* D019 Ti3Ga in P63/mmc: DFT-LDA calculated band gap 0.0 eV
* MoV₃O₆ in R3, no. 146: PBE+D2 electronic DOS in a window of about ±0.4 eV centered on the Fermi energy 0.444 states/eV per atom, spin polarization ratio near the Fermi energy 25.30 %, largest single-site spin moment (m_max) 0.992 Bohr magnetons
* SnCoRu₂ in Fm3̄m, no. 225: DFT (PBEsol) electronic DOS in a window of about ±0.2 eV centered on the Fermi energy 1.589 states/eV per atom, average vF 2.055 10⁵ m/s, spin polarization ratio near the Fermi energy -25.31 %, largest single-site spin moment (m_max) 1.879 Bohr magnetons
* CuCoLaSi₂ in I4̄m2, no. 119, Co-site Ni (Ni_Co), on 1 of 5 sublattice sites: DFT (PBEsol) substitution energy -0.4 eV
* (110)-oriented Ru₂TiTa surface in P4/mmm, no. 123, 4.3 Å thick: DFT (PBEsol) specific surface energy 2.5 J/m^2
* HgTe in F-43m, (110) surface, 7.1 Å film: DFT (PBE) electron affinity (EA) 4.3 eV [measured: HgTe (F-43m): electron affinity = 5.5 eV]
* chalcopyrite magnesium silicon nitride: HSE06@PBE calculated largest spacing between adjacent energy levels near the Fermi level 4.789 eV, calculated energy of the lowest unoccupied state relative to the highest occupied state 4.789 eV [measured: MgSiN2 (wurtzite-type superstructure, orthorhombic, Pna21): band gap = 5.6 eV (powder, X-ray absorption and emission spectroscopy)]
* (112̄0)-oriented SnRbCsF₆ surface in P3m1, no. 156, 6.2 Å thick: DFT (PBEsol) average nearest-neighbor distance 2.158 angstrom, film thickness (nucleus to nucleus) 5.359 angstrom, min. internuclear distance 1.953 angstrom
* titanium dioxide(B), (100) slab, 11.7 Å thick: DFT (PBEsol) average nearest-neighbor distance 1.835 angstrom, film thickness (nucleus to nucleus) 10.09 angstrom, min. internuclear distance 1.725 angstrom
* Zn₃CdS₃Se in R3m, no. 160, Cd-site Ga (Ga_Cd), on 1 of 4 sublattice sites: SevenNet-l3i5 (machine-learned potential) substitution energy 0.0 eV
* BiSb3Se2Te4, sheet: DFT (PBEsol) electron effective mass m* 0.09 m_0
* wurtzite aluminum phosphide: DFT (PBEsol) calculated band gap 1.8 eV [measured: AlP (F-43m): band gap = 2.42 eV (298 K)]
* ScTaO₄ (scandium tantalate) in C2/c, no. 15, (010) slab, 5.4 Å thick: DFT (PBE) valence band maximum below the vacuum level 6.4 eV
* GeSi₂N₄ in Pm, no. 6, neutral Ge vacancy (V_Ge) (site 2 of 2), relative to the pure elements, supercell of 42 atoms: MACE-MPA-0+D3(BJ) (machine-learned potential) formation energy E_f 9.2 eV
* GaCo₂FeTi₂ in Cmcm, no. 63: DFT-LDA electronic DOS in a window of about ±0.4 eV centered on the Fermi energy 1.225 states/eV per atom, spin polarization ratio near the Fermi energy -18.05 %, largest single-site spin moment (m_max) 1.496 Bohr magnetons
* (100)-oriented Al₃Ni₂Co surface in Cmmm, no. 65, 4.0 Å thick: DFT (PBE) calculated band gap 0.0 eV
* Pt2Ni3 in C2/m: DFT (PBEsol) ΔEf -0.1 eV/atom
* CdZn2Se3 in P3m1, In substituting for Cd (site 2 of 2), 1 in 6: DFT-LDA calculated largest spacing between adjacent energy levels near the Fermi level 0.306 eV, calculated energy of the lowest unoccupied state relative to the highest occupied state 0.000 eV
* chalcopyrite copper aluminum diselenide: DFT (PBE) calculated Eg^dir 0.842 eV [measured: band gap = 2.67 eV (direct)]
* Ti2CN in Pmmn, (001) surface, 18.1 Å film: DFT (PBEsol) average nearest-neighbor distance 2.083 angstrom, film thickness (nucleus to nucleus) 16.53 angstrom, min. internuclear distance 1.992 angstrom
* (001)-oriented Ta₂ZrSi₆ surface in C222, no. 21, 6.7 Å thick: DFT (PBE) electronic DOS in a window of about ±0.2 eV centered on the Fermi energy 0.902 states/eV per atom
* In₄Sb₂AsP in P4̄2m, no. 111: DFT (PBEsol) (remark: doubtful: it includes the strain energy of another functional's geometry) mixing enthalpy with respect to P4̄3m In₄AsP₃ and P4̄3m In₄Sb₃As 24.09 meV/atom
* (112̄0)-oriented AlGaN₂ surface in P3m1, no. 156, 7.9 Å thick: HSE06@PBE valence band maximum below the vacuum level 6.6 eV
* 1T-Nb₂CS₂, nanosheet, layer count 1: MACE-MPA-0 (machine-learned potential) (remark: doubtful: it includes the strain energy of another functional's geometry) ΔEf -0.9 eV/atom